Computed values

At the PET-OMat-S (machine-learned potential) level, TiAu<sub>5</sub> (P-62m) (remark: without LO-TO splitting) shows a highest-frequency Γ mode without LO–TO splitting of 175 cm-1.
At the r2SCAN level, TaIrCoAl (R3m) (-2% biaxial strain in the (110) plane) shows a net magnetization of 0.00 μB/atom.
According to PBEsol, Na<sub>2</sub>PdH<sub>6</sub> (Fm-3m) (+3% uniaxial strain along [001], other dimensions held) (remark: without LO-TO splitting) has a highest-frequency Γ mode without LO–TO splitting of 1958 cm-1.
At the PBEsol level, PbRhF<sub>6</sub> (R-3) shows a net magnetization of 0.12 μB/atom.
At the r2SCAN+SOC level, Hf2NbC3 (C2/m) shows a volume per atom of 12.0 Å^3/atom.
At the PBEsol level, TiPtGe (P6<sub>3</sub>mc) (remark: without LO-TO splitting) shows a highest-frequency Γ mode without LO–TO splitting of 257 cm-1.
According to r2SCAN, ordered BaAl<sub>0.5</sub>Ga<sub>1.5</sub>O<sub>4</sub> (P1) has a static relative permittivity of 11.1.
At the r2SCANh level, CuAgGeS2Te (Cm) (+3% biaxial strain in the (010) plane) shows a volume per atom of 23.8 Å^3/atom.
At the HSE06 level, TeSO6 (R-3) (on the lattice of TeSeO6) shows a calculated E<sub>g</sub>^dir of 2.252 eV.
At the r2SCAN level, Mg<sub>2</sub>AuCu (P4/mmm) shows an enthalpy of formation of -0.34 eV per atom.
According to r2SCAN+SOC, Ag<sub>2</sub>CuSiTe<sub>4</sub> (I-42m) has a volume per atom of 28.7 Å^3/atom.
At the PBEsol level, ZrAs (R3m) shows a volume per atom of 19.9 Å^3/atom. Experimentally, ZrAs (P63/mmc) has a volume of 20.16 Å³/atom (diffraction).